Computed values

crystal, symmetry, case, theory, remark, result, measured
Ag6GaBi intermetallic, No. 25, -2.25% biaxial strain in the (001) plane, GGA-PBEsol, -, atomic volume 18.4 Å^3/atom, -
WO3, Pm-3m, -, GW (G0W0@PBEsol), -, calculated smallest direct gap 2.278 eV, "WO3 (P21/c): smallest direct gap = 3.5 eV (direct optical gap, photoelectrochemical)"
TaCrN2, P-3m1, -, SevenNet-l3i5 (machine-learned potential), -, wavenumber of the lowest-lying optical phonon at the Brillouin zone centre (negative if imaginary) 108.5 1/cm, -
VTa2Si6 (vanadium tantalum silicide), No. 69, -, LAK, -, heat of formation -0.26 eV/atom, -
PbZnI4 (lead zinc iodide), No. 156, -, PBEsol+D3, -, conduction-band effective mass 0.40 mₑ, -
Fe3TeO6, R-3, on the lattice of Mn3TeO6, GGA-PBEsol, "doubtful: the cells may be in different spin or electronic states, so their differences needn't come from the stated change", DOS within ~0.4 eV of EF 0.743 states/eV per atom; spin polarization around the Fermi energy -91.55 %; maximum local spin moment 3.732 μ_B, -
Bi5SbSeTe8, -, 2D form, r²SCAN, -, ionization potential 5.45 eV, -
MoReTe4, P-6m2, at 0.5 GPa, HSE, -, magnetization M 0.17 μB per atom, -
FeAg, R-3m, -, GGA-PBE, -, atomic volume 15.1 Å^3/atom, -
Al4C2Sn, No. 160, -, GGA-PBE, -, DOS at EF 0.211 states/eV per atom, -
Ba2SrCaTi4O12, No. 139, +1% biaxial strain in the (110) plane, LDA, -, ε⊥ (normal to the (110) plane) -0.717 %, -
Mn3Ru3Sn2 intermetallic, No. 99, on the lattice of Mn3Co3Sn2, GGA-PBEsol, -, magnetization M 0.94 μB per atom, -
In4Te2SeS, No. 156, +1% uniaxial strain along [11-20], PBE+D3(BJ), -, average transverse strain -0.307 %, -
ZrTi4N5 (zirconium titanium nitride), No. 71, at 3 GPa, PET-MAD-S 1.6 (machine-learned potential), -, atomic volume 10.0 Å^3/atom, -
Ru2Pt intermetallic, No. 164, on the lattice of Ru2Co, LAK, -, DOS within ~0.2 eV of EF 0.855 states/eV per atom; mean Fermi speed 6.077 10⁵ m/s, -
ZnPbCl6 (zinc lead chloride), No. 148, -, r2SCAN+D3(BJ), doubtful: it includes the strain energy of another functional's geometry, heat of formation -1.01 eV/atom, -
BaPbZr2O6 (barium lead zirconium oxide), No. 123, +1.6% uniaxial strain along [001], GGA-PBEsol, -, average transverse strain -0.334 %, -
Cr4S3OBr4, -, "2D form, +2% biaxial strain in its plane", LDA, doubtful, ionization potential 5.79 eV, -
SrGa2 intermetallic, No. 191, "+1.6% uniaxial strain along [1-100], other dimensions held", r²SCAN, -, wavenumber of the lowest-lying optical phonon at the Brillouin zone centre (negative if imaginary) 81.54 1/cm, -
SnTiC2 (tin titanium carbide), No. 166, at 3 GPa, GGA-PBEsol, -, lattice parameter a 3.200 angstrom; unit-cell parameter c 15.47 angstrom; crystallographic density Dx 6.922 g/cm3; mean nearest-neighbor separation 2.227 angstrom; minimum distance from C to its nearest neighbors 2.201 angstrom; largest C–ligand distance in the first coordination shell 2.307 angstrom, -
Mo, Im-3m, -, GGA-PBEsol, -, "elastic constant C44 105.7 GPa; Voigt-Reuss-Hill Poisson ratio ν_VRH 0.306; longitudinal acoustic velocity (polycrystalline average) 6.557 km/s; speed of sound (shear waves, polycrystal) 3.466 km/s; Debye temperature from elastic constants 463.9 K", "C44 = 109.2 GPa (single crystal, 273 K), Poisson's ratio = 0.31 (bcc, 298 K), longitudinal speed of sound = 6370 m/s (bcc, 298 K), transverse speed of sound = 3.4 km/s (293 K), Debye temperature = 450 K (calorimetric, low-temperature limit)"
KCoVO4 (potassium cobalt vanadium oxide), No. 62, -, PBE+U, -, lattice parameter a 6.970 angstrom; lattice parameter b 6.216 angstrom; unit-cell parameter c 9.887 angstrom, -
alpha-Si3N4, -, -3.6% biaxial strain in the (0001) plane, GGA-PBEsol, -, lattice parameter a 7.491 angstrom; unit-cell parameter c 5.766 angstrom; crystallographic density Dx 3.325 g/cm3; mean nearest-neighbor separation 1.705 angstrom; minimum distance from Si to its nearest neighbors 1.691 angstrom; largest Si–ligand distance in the first coordination shell 1.736 angstrom, "unstrained Si3N4 (P31c): a = 7.752, c = 5.619 Å; unstrained Si3N4 (α, P31c): density = 3.2 g/cm³ (ceramic, hot pressed)"
GeSi5, No. 10, -, LDA, -, harmonic average of the effective mass of holes over crystal directions 0.199 mₑ, -
In3GaS4 (indium gallium sulfide), -, "2D form, +1% biaxial strain in its plane", r²SCAN, doubtful, E_vac − E_CBM 4.39 eV, -
MgZnPI, -, 2D form, HSE06@PBE, doubtful, ionization potential 3.72 eV, -
NiMn2Se4 (nickel manganese selenide), No. 227, -, SevenNet-l3i5 (machine-learned potential), -, Voigt–Reuss–Hill shear modulus 28.07 GPa; Young's modulus (Voigt–Reuss–Hill average) 55.58 GPa; elastic constant C11 54.03 GPa; elastic constant C12 0.22 GPa; elastic constant C44 28.88 GPa, -
SnSe2, Ibam, "+1.5% uniaxial strain along [100], other dimensions held", HSE06@PBE, "doubtful: the k-points may have missed a band edge, or a crossing of bands", calculated smallest direct gap 2.401 eV, "unstrained SnSe2 (CdI2 type, P-3m1): smallest direct gap = 1.97 eV (single crystal, 77 K, allowed direct transitions, optical absorption edge)"
double perovskite Cs2AgInF6, No. 225, -, GLLB-SC, doubtful, harmonic average of the effective mass of holes over crystal directions 2.433 mₑ, -
h-BN, No. 194, "+1% biaxial strain in the (0001) plane, other dimensions held", rev-vdW-DF2, -, calculated smallest direct gap 3.435 eV, "BN (hexagonal (layered), P63/mmc): smallest direct gap = 6.42 eV (film, 300 K, photocurrent excitation spectroscopy)"
MnBiFe2O6 (manganese bismuth iron oxide), No. 146, -, GGA-PBEsol, not the ground state, atomic volume 11.3 Å^3/atom, -
alpha-Ca, -, -, PET-OMat-S (machine-learned potential), -, atomic volume 42.0 Å^3/atom, volume = 43.34 Å³/atom (diffraction)